MgMo2O7 (P21/c): theory against experiment

### Volume
| source | value | notes |
|---|---|---|
| experiment | 15.68 Å³/atom | diffraction |
| r2SCAN+U | 15.84 Å³/atom | calculated |
| HSE | 16.25 Å³/atom | calculated |
| r2SCAN+rVV10 | 14.92 Å³/atom | calculated |
| SCAN | 15.63 Å³/atom | calculated |
| r²SCAN | 15.83 Å³/atom | calculated |